First-principles data

- ordered Zr₀.₈Ti₀.₂Mg in P4/mmm: DFT-r2SCAN lattice constant a 3.481 Å, lattice constant c 17.49 Å, density 4.185 g/cm³, mean distance to the nearest neighbour 3.006 Å, shortest distance from Ti to its first shell of neighbours 2.930 Å, longest distance from Ti to its first shell of neighbours 2.930 Å
- Sn₂AuNi in P2₁/m: DFT-PBEsol lowest optical phonon at the zone centre (negative if imaginary) 60.77 cm⁻¹
- BiGaAg₂GeO₆ in C2: DFT-PBEsol onset of strong absorption (10 per μm) 2.750 eV, reflectance at 589 nm 19.84 %, refractive index at 589 nm 2.606, extinction coefficient at 589 nm 0.002, refractive index at 193 nm 1.731, extinction coefficient at 193 nm 1.437
- In₄Co₆PdAu in P3m1: DFT-r2SCAN net moment 0.84 μB/atom
- C₃H₆Cl₆Si₃ in P1̄: rev-vdW-DF2 (remark: doubtful) mean electron mass 3.17 m_e
- Sn2GeZnS4 in Pm: DFT (LDA) (remark: doubtful: it includes the strain energy of another functional's geometry) energy of formation -0.61 eV/atom
- GdSbO4 in I41/a: HSE12 computed band gap 4.74 eV
- SnBa in R3̄m: PET-OMat-S (machine-learned potential) volume 41.7 Å³/atom; vs measured: SnBa (Cmcm): volume 38.53 Å³/atom (diffraction)